First-principles data

1. Ag2CuAsSe4 [I-42m, No. 121]: HSE06 computed band gap E_g 0.1 eV
2. Mg6Ge2Si [Immm]: HSE06 computed band gap E_g 0.5 eV
3. wurtzite-derived ZnTiN2: r2SCAN computed band gap E_g 2.7 eV
4. ZnVP2S6 [C2, No. 5]: HSE06 computed band gap E_g 3.0 eV
5. YP5 [P21/m, No. 11]: HSE06 computed band gap E_g 0.7 eV
6. CuP4S3Br [P-1, No. 2]: HSE06 computed band gap E_g 2.9 eV
7. Sb2SeS2 [Pnma]: HSE06 computed band gap E_g 0.7 eV [experiment: Sb2SeS2 (alloy, Pnma): band gap = 1.42 eV (film, optical transmission)]
8. Na2BaMg(PO4)2 [P-3]: HSE06 computed band gap E_g 7.1 eV
9. AlGeP [P3m1, No. 156]: HSE06 computed band gap E_g 1.3 eV
10. Rb3NaRu2O8 [P-3m1, No. 164]: r2SCAN computed band gap E_g 1.3 eV
11. Cd5OS4 [P21, No. 4]: HSE06 computed band gap E_g 1.9 eV
12. C17H17O2N [P-1, No. 2]: HSE06 computed band gap E_g 3.7 eV
13. Te2O5 [P21, No. 4]: r²SCAN0 computed band gap E_g 4.5 eV
14. arsenopyrite FeAsS: r²SCANh computed band gap E_g 1.4 eV [experiment: band gap = 0.78 eV]
15. Zr3SnO8 [P1, No. 1]: evGW0 computed band gap E_g 5.7 eV
16. TlCrS2 [R3m, No. 160]: r2SCAN (remark: without spin-orbit coupling) computed band gap E_g 0.2 eV
17. MgInCl3 [P63/mmc, No. 194]: HSE06 computed band gap E_g 4.6 eV
18. ordered Zr0.75Ti0.25O2 [I-42m, No. 121]: DD-r²SCANH with spin-orbit coupling computed band gap E_g 5.6 eV
19. ilmenite-type MgSnO3: DD-r²SCANH with spin-orbit coupling computed band gap E_g 5.9 eV [experiment: MgSnO3 (phase not stated): optical gap = 3.38 eV (film, direct allowed, spray-deposited from 1:1 Mg:Sn solution, annealed at 500 C, Tauc plot)]
20. MgPt2Si2 [P4/nmm, No. 129]: r2SCAN computed band gap E_g 0.0 eV
21. GdFeB4 [Pbam, No. 55]: r2SCAN computed band gap E_g 0.0 eV
22. BaAl2Te4 [P4/nbm, No. 125]: HSE06 computed band gap E_g 2.3 eV
23. HfV3O9 [Ama2]: HSE06 computed band gap E_g 2.4 eV
24. HfNi4As2 [P42/mnm]: r2SCAN computed band gap E_g 0.0 eV
25. AgIn3Sb2Te2 [C2, No. 5]: HSE06 computed band gap E_g 0.5 eV
26. Y2Cl3 [C2/m, No. 12], start: r²SCAN: GW (G0W0@r²SCAN) computed band gap E_g 1.5 eV [experiment: optical gap = 1.14 eV (at room temperature, from optical reflectance, on a pressed powder)]
27. TlOH·H2O [Cmc21]: HSE06 computed band gap E_g 4.0 eV
28. CuCd2GaTe4 [I-42m]: HSE06 computed band gap E_g 1.3 eV
29. La3SiSb [Cmmm, No. 65]: r²SCAN+rVV10 computed band gap E_g 0.0 eV
30. CaZnSiO4·H2O [Cc, No. 9]: HSE06 computed band gap E_g 5.7 eV
31. Sm2WN4 [Fddd, No. 70]: HSE06 (remark: 4f levels left out) computed band gap E_g 2.1 eV
32. NaCaAs3O9 [P-1, No. 2]: HSE06 computed band gap E_g 5.2 eV